Compound; Space group; System; lab value; Theory; Remark; Calculated Eg^dir [eV]
ZrPtS2Se2; P3m1; -; -; HSE; -; 1.632
hexagonal WS2 (tungsten disulphide); P63/mmc; P = 3 GPa; WS2 (P63/mmc) at ambient pressure: smallest direct gap 1.97 eV (spectroscopic ellipsometry); HSE; -; 2.416
hexagonal Y2InGaO6; P-6m2; -; -; GGA-PBE; -; 2.487
trigonal MgBrI; P3m1; +1.6% [11-20] uniaxial strain; -; GW (G0W0@PBE); -; 4.824
vacancy-ordered double perovskite cesium hexachlorotellurate; -; P = 3 GPa; -; GW (G0W0@PBE); -; 4.018
alpha-quartz SiO2; P3221; -; SiO2 (P42/mnm): optical gap 8.75 eV (single crystal, 290 K, optical absorption threshold); AM05; -; 6.131
monoclinic GeSiO4; P21; +1.6% strain along [001], no Poisson relaxation; -; PBE0@PBE; -; 6.884
hexagonal Sr2TlAsI2; P-6m2; (0001) in-plane biaxial strain of +0.75%; -; HSE; -; 1.139
tetragonal Cu2ZnTiS4; I-4; -; -; HSE; -; 2.163
trirutile zinc tantalate; -; -; ZnTa2O6 (Pbcn): band gap 4.36 eV; DFT-LDA; -; 2.716
LiSe2O2Cl; Imm2; -; -; HSE06@PBE; -; 1.923
monoclinic Ga4P2AsSb; Cm; -; -; GW (G0W0@PBE); -; 0.795
monoclinic Al5InSb4As2; Cm; -; -; DFT-LDA; -; 0.576
YCuTe2; P3m1; +1.2% biaxial strain in the (10-10) plane; -; PBE0; -; 2.746
Na5SrCaP3; I-4m2; -; -; GGA-PBE; -; 0.814
cubic Cd4SnSiO8; F-43m; -; -; GGA-PBEsol; -; 0.411
cubic K3PCl6; Fm-3m; -; -; HSE; -; 3.849
Ag2AlInTe4; I-4; -0.8% biaxial strain in the (001) plane; -; AM05; -; 0.697
Y6InAlN8; P-42m; -; -; r²SCAN; -; 1.091
layered hexagonal aluminium nitride; P63/mmc; -; AlN (F-43m): smallest direct gap 5.93 eV (film, spectroscopic ellipsometry); GW (G0W0@PBE); -; 4.749
c-boron nitride; -; -; BN (hexagonal (h-BN), P63/mmc): smallest direct gap 6.45 eV (film, doped, 300 K, photocurrent excitation spectroscopy); DFT-LDA; -; 8.819
CuAu-ordered Ga2AsP; P-4m2; on the lattice of Al2AsP; GaP0.5As0.5 (alloy, F-43m): smallest direct gap 2.04 eV (polycrystal, 1e+17 carriers per cm³, 300 K, electroreflectance); PBE0; -; 2.426
orthorhombic RbLiTa2O6; Pmm2; -; -; GW (G0W0@PBE); -; 3.638
trigonal YGaN2; P3m1; -; -; HSE; -; 2.522
Ge3Si3N8; C2; -1% uniaxial strain along [100]; -; GGA-PBE; -; 2.868
trigonal WSnS4; P-3m1; -; -; HSE; doubtful: the step to a band edge, which was taken from another method's bands, may not hold here; 1.562
tetragonal Zn2SSe; P-4m2; -; -; PBE0@PBE; -; 3.256
orthorhombic CsYCdSe3; Cmcm; (010) in-plane biaxial strain of -2%; CsYCdSe3 (Cmcm): optical gap 2.54 eV (for light along the 11.1 Å axis, at an unstated temperature, by optical absorption, on a single crystal); HSE06@PBE; -; 2.910
rhombohedral Ba2PCl; R-3m; -0.8% [11-20] uniaxial strain; -; HSE06@PBE; -; 1.783
monoclinic CsRbBi2F8; P2/m; -; -; HSE06+D3(BJ)-ATM; -; 6.092
tetragonal CuInGeSe4; I-4; (001) in-plane biaxial strain of -2%; -; GLLB-SC; -; 1.592
brookite titania; Pbca; (100) in-plane biaxial strain of +3%; unstrained TiO2 (brookite, Pbca): band gap 3.0 eV; HSE; -; 4.066